{"compound": "gamma-Li3PO4", "system": "(010)-plane biaxial strain: +3%, cell clamped out of plane", "measured": "unstrained Li3PO4 (Pnma): highest zone-centre phonon = 1153 cm⁻¹ (powder, infrared absorption)", "method": "r²SCAN", "remark": "without LO-TO splitting", "ω_max(Γ) [cm^-1]": 1125}
{"compound": "monoclinic C16H8Br2N2O2", "space_group": "P21/c", "method": "r2SCAN+rVV10", "remark": "doubtful", "electron effective mass m* [m_e]": 6.79}